[DFT-r2SCAN] Mg6GeO8 (space group Fm-3m), at 12 GPa: a = 8.185 Å, volumetric mass density = 4.197 g cm⁻³, mean distance to the closest neighbouring atom = 1.974 Å, shortest bond length from O to its first coordination sphere = 1.892 Å, longest O bond length in the first coordination shell = 2.052 Å, (V − V_0)/V_0 = -6.524 %
[DFT-r2SCAN] FeSn2 (space group P4/mmm): a = 3.182 Å, c = 6.145 Å, volumetric mass density = 7.825 g cm⁻³, mean distance to the closest neighbouring atom = 2.766 Å, Sn–neighbour distance averaged over the 5 closest atoms = 2.799 Å
[DFT-r2SCAN] CdPb2SSe2 (space group #44): a = 4.169 Å, lattice parameter b = 6.014 Å, c = 12.60 Å, volumetric mass density = 7.537 g cm⁻³, mean distance to the closest neighbouring atom = 2.884 Å
[DFT-r2SCAN] Ga2N3Sc (space group #36): a = 3.286 Å, lattice parameter b = 17.33 Å, c = 5.171 Å, volumetric mass density = 5.107 g cm⁻³, mean distance to the closest neighbouring atom = 1.971 Å
[DFT-r2SCAN] CaCo2PSi (space group #42): a = 5.379 Å, lattice parameter b = 5.382 Å, c = 9.780 Å, volumetric mass density = 5.090 g cm⁻³, mean distance to the closest neighbouring atom = 2.375 Å, Co–neighbour distance averaged over the 4 closest atoms = 2.235 Å
[DFT-PBEsol] FrRbSe4 (space group C2/m): a = 8.725 Å, lattice parameter b = 4.369 Å, c = 10.65 Å, volumetric mass density = 5.178 g cm⁻³, mean distance to the closest neighbouring atom = 2.783 Å, ∠(a, c) of the conventional cell = 99.28 degrees
[DFT-PBEsol] InAu2AsS4 (space group P1), at 4 GPa: a = 6.282 Å, c = 6.104 Å, volumetric mass density = 7.441 g cm⁻³, mean distance to the closest neighbouring atom = 2.333 Å, shortest bond length from As to its first coordination sphere = 2.279 Å, longest As bond length in the first coordination shell = 2.318 Å
[DFT-PBEsol] Ac4SSe3Te2 (space group #8), +1% [010] uniaxial strain: a = 17.94 Å, lattice parameter b = 5.015 Å, c = 8.583 Å, volumetric mass density = 7.016 g cm⁻³, mean distance to the closest neighbouring atom = 3.069 Å, shortest bond length from S to its first coordination sphere = 2.934 Å
[DFT-r2SCAN] Cu4GaIn3O8 (space group #164): a = 3.221 Å, c = 23.11 Å, volumetric mass density = 6.368 g cm⁻³, mean distance to the closest neighbouring atom = 1.910 Å
[DFT-HSE06] Ge2P3SbZn2 (space group #5): a = 12.37 Å, lattice parameter b = 5.619 Å, c = 5.663 Å, volumetric mass density = 4.628 g cm⁻³, mean distance to the closest neighbouring atom = 2.384 Å, ∠(a, c) of the conventional cell = 116.5 degrees
[DFT-r2SCAN] Al2BN3 (space group #9), ε_biax = -2% in the (100) plane: a = 5.053 Å, lattice parameter b = 8.632 Å, c = 4.906 Å, volumetric mass density = 3.482 g cm⁻³, mean distance to the closest neighbouring atom = 1.672 Å, shortest bond length from N to its first coordination sphere = 1.573 Å
[DFT-r2SCAN] Ag3AlGa2O6 (space group C2/m): a = 5.109 Å, lattice parameter b = 8.849 Å, c = 6.412 Å, volumetric mass density = 6.965 g cm⁻³, mean distance to the closest neighbouring atom = 1.980 Å, ∠(a, c) of the conventional cell = 105.4 degrees
[DFT-r2SCAN] C4NbSiTa2 (space group #156): a = 3.296 Å, c = 11.21 Å, volumetric mass density = 8.364 g cm⁻³, mean distance to the closest neighbouring atom = 2.009 Å
[DFT-HSE06] delafossite ScCuO2 (space group R-3m), +0.5% biaxial strain in the (11-20) plane: a = 3.232 Å, c = 17.14 Å, volumetric mass density = 4.534 g cm⁻³, mean distance to the closest neighbouring atom = 1.909 Å, shortest bond length from O to its first coordination sphere = 1.839 Å, longest O bond length in the first coordination shell = 1.839 Å [experiment: unstrained ScCuO2 (3-layer polytype, R-3m): a = 3.216, c = 17.089 Å (diffraction)]
[DFT-r2SCAN] Cu2S2Se2SnZn (space group #5): a = 12.43 Å, lattice parameter b = 5.536 Å, c = 5.550 Å, volumetric mass density = 5.176 g cm⁻³, mean distance to the closest neighbouring atom = 2.348 Å, ∠(a, c) of the conventional cell = 116.4 degrees
[DFT-r2SCAN] Mn (manganese) (space group #166), P = 5 GPa: a = 2.445 Å, c = 17.84 Å, volumetric mass density = 8.893 g cm⁻³, mean distance to the closest neighbouring atom = 2.431 Å, shortest bond length from Mn to its first coordination sphere = 2.431 Å, longest Mn bond length in the first coordination shell = 2.445 Å [experiment: Mn (cubic (complex), I-43m) at ambient pressure: density 7.44 g/cm³ (295 K)]